DFT results

With r2SCAN, we obtain for Eu substituting for La in rhombohedral LaGaO3 [R-3c] (12.5% Eu) a cell spin magnetic moment of 6 Bohr magnetons and a largest on-site spin moment of 6.123 Bohr magnetons. Calculations on Mn substituting for Mo in RbMo3S3 [P63/m] (16.7% Mn) with PBEsol yield a cell spin magnetic moment of 1 Bohr magnetons and a largest on-site spin moment of 1.220 Bohr magnetons. With mBEEF, we obtain for the (001) surface of MgHf2S4 (magnesium hafnium sulfide) [C2/m] (5.5 Å thick film) (remark: doubtful) an E_vac − EF of 5.51 eV. With PBEsol, we obtain for Sc2Se3 (scandium selenide) [P2_1/m] an average volume per atom of 23.7 Å3/atom. With PBEsol, we obtain for InNiSb (indium nickel antimonide) [F-43m] a lowest zone-center optical phonon frequency (negative if imaginary) of 142.9 cm⁻¹. With BEEF-vdW, we obtain for B incorporated on the C sublattice (BC) (next to 3 Si and 1 Ti) in C5NbSi2Ti2 [P3m1] (sublattice concentration 1/15) a DOS within ~0.4 eV of EF of 0.284 states/eV per atom. Calculations on neutral interstitial Se (Se_i) in Re2SeTe3 [P-1] (pure-element reservoirs, 36-atom supercell) with r2SCAN+rVV10 yield an E_f of 1.75 eV. With PET-MAD-S 1.6 (machine-learned potential), we obtain for Pb4MgSe5 [I4] a formation energy from the elements of -0.81 eV atom⁻¹. With HSE06, we obtain for the (110) surface of Mn-Fe-Ni compound MnFe3Ni2 [P4mm] (8.0 Å thick film) a calculated Eg of 0.00 eV. Calculations on a neutral Ga vacancy (site 5 of 5) in Ga5AlN6 [Pm] (24-atom cell) with PBEsol yield a cell spin magnetic moment of 1 Bohr magnetons and a largest on-site spin moment of 0.501 Bohr magnetons. With r2SCAN+SOC, we obtain for a neutral Cs-site vacancy (VCs) in Cs2NaMnH6 (cesium sodium manganese hydride) [P-3m1] (30-atom supercell) a cell spin magnetic moment of 7 Bohr magnetons, a largest on-site spin moment of 2.469 Bohr magnetons and a magnitude of the largest atomic orbital magnetic moment of 0.012 Bohr magnetons. With PBEsol, we obtain for a neutral Mg-on-Pd antisite (site 1 of 4) in Mg2Pd9Au [P4/mmm] (24-atom cell) a DOS within ~0.4 eV of EF of 0.772 states/eV per atom. With HSE06, we obtain for Zn substituting for Mg in Mg2TaPt3 [P4/mmm] (1 in 8) a ΔE_sub of 0.35 eV. Calculations on Mg incorporated on the Li sublattice (MgLi) (site 1 of 2) in Li2PbF6 (lithium lead fluoride) [R3] (sublattice concentration 1/8) with r2SCAN+rVV10 yield a ΔE_sub of -2.01 eV. With optB88-vdW, we obtain for AgAuIn2Te8 [P-1] (remark: doubtful: it includes the strain energy of another functional's geometry) an AuInTe4–AgInTe4 mixing energy (C2/m endmembers as reference) of 6.700 meV atom⁻¹. When Zn0.75Mg0.25S (alloy, P63mc) is measured, the band gap is 3.95 eV (film, 300 K, optical transmission). With HSE06, we obtain for the (010) surface of MgZn3S4 (magnesium zinc sulfide) [Cm] (7.7 Å thick film) a calculated Eg of 3.92 eV.